First-principles data

- body-centered tetragonal OZn: HSE06@PBE computed lowest direct bandgap 2.546 eV; vs observed: OZn (P63mc): band gap 3.4 eV